BaPt3 (space group R-3m) by HSE06 (remark: without LO-TO splitting) -> highest-frequency Γ mode without LO–TO splitting 160 1/cm
MgCdZnS3 (space group R3m), under uniaxial strain of +2% in the [11-20] direction by r2SCAN (remark: without LO-TO splitting) -> highest-frequency Γ mode without LO–TO splitting 362 1/cm
CuGa3As2Se2 (space group P-4m2) by LDA (remark: without LO-TO splitting) -> highest-frequency Γ mode without LO–TO splitting 279 1/cm
V4NiPd (space group Cmmm), +3% isotropic strain within the (001) plane by SevenNet-l3i5 (machine-learned potential) (remark: without LO-TO splitting) -> highest-frequency Γ mode without LO–TO splitting 259 1/cm
BiCuSeTe (space group R-3m) by MACE-MPA-0 (machine-learned potential) (remark: without LO-TO splitting) -> highest-frequency Γ mode without LO–TO splitting 169 1/cm
α-elemental bismuth, +3% axial strain along [1-100] at fixed cross-section by LDA (remark: without LO-TO splitting) -> highest-frequency Γ mode without LO–TO splitting 94 1/cm; vs measured: unstrained Bi (A7, R-3m): highest zone-centre phonon = 2.9 THz (A1g mode, pump-probe coherent phonon)
alpha-elemental boron by PBEsol (remark: without LO-TO splitting) -> highest-frequency Γ mode without LO–TO splitting 1183 1/cm
Cs2AgRhF6 (space group Fm-3m) by SevenNet-0 (machine-learned potential) (remark: without LO-TO splitting) -> highest-frequency Γ mode without LO–TO splitting 437 1/cm
SrMgAl3 (space group I-4m2) by HSE12 (remark: without LO-TO splitting) -> highest-frequency Γ mode without LO–TO splitting 358 1/cm
ordered Cd0.75Zn0.25Te (space group P3m1) by PET-OMat-S (machine-learned potential) (remark: without LO-TO splitting) -> highest-frequency Γ mode without LO–TO splitting 169 1/cm
D019 Ti3In (space group P63/mmc) by HSE06 (remark: without LO-TO splitting) -> highest-frequency Γ mode without LO–TO splitting 284 1/cm
Pb3SnS4 (space group R-3m) by r2SCAN (remark: without LO-TO splitting) -> highest-frequency Γ mode without LO–TO splitting 237 1/cm
GaSe (space group C2/m) by HSE06+D3(BJ) (remark: without LO-TO splitting) -> highest-frequency Γ mode without LO–TO splitting 321 1/cm; vs measured: GaSe (ε, P-6m2): highest zone-centre phonon = 307.8 cm⁻¹ (298 K, A1' mode, Raman)
rutile niobium(IV) oxide (space group P42/mnm), same cell size and shape as MoO2 by r2SCAN (remark: without LO-TO splitting) -> highest-frequency Γ mode without LO–TO splitting 659 1/cm
TaMoIr2 (space group I-4m2), on the lattice of TaFeIr2 by MACE-MPA-0 (machine-learned potential) (remark: without LO-TO splitting) -> highest-frequency Γ mode without LO–TO splitting 207 1/cm
In4GaP4Bi (space group Imm2) by GFN1-xTB (tight binding) (remark: without LO-TO splitting) -> highest-frequency Γ mode without LO–TO splitting 337 1/cm
Cs2NaInH6 (space group Fm-3m) by r2SCAN+D3(BJ)-ATM (remark: without LO-TO splitting) -> highest-frequency Γ mode without LO–TO splitting 1358 1/cm
spinel zinc gallium oxide (space group Fd-3m) by PBEsol (remark: without LO-TO splitting) -> highest-frequency Γ mode without LO–TO splitting 682 1/cm; vs measured: highest zone-centre phonon = 714 cm⁻¹ (Raman)
ZrPb2S5Se (space group P3m1), same cell size and shape as ZrSn2S5Se by HSE06+D3(BJ) (remark: without LO-TO splitting) -> highest-frequency Γ mode without LO–TO splitting 355 1/cm
Cs2InGaH4 (space group Amm2) by r2SCAN (remark: without LO-TO splitting) -> highest-frequency Γ mode without LO–TO splitting 1591 1/cm
Cu2HgSnSe2Te2 (space group Fmm2), under uniaxial strain of -1% in the [010] direction by SevenNet-0 (machine-learned potential) (remark: without LO-TO splitting) -> highest-frequency Γ mode without LO–TO splitting 179 1/cm
LiCuSc2Se4 (space group I-42m), +5.4% shear strain between [100] and [001] by r2SCAN+D3(BJ)-ATM (remark: without LO-TO splitting) -> highest-frequency Γ mode without LO–TO splitting 332 1/cm
ordered Ga0.5Al0.5P (space group P21/m) by PBEsol (remark: without LO-TO splitting) -> highest-frequency Γ mode without LO–TO splitting 457 1/cm
TaZrCrMo3 (space group R3m) by HISS (remark: without LO-TO splitting) -> highest-frequency Γ mode without LO–TO splitting 359 1/cm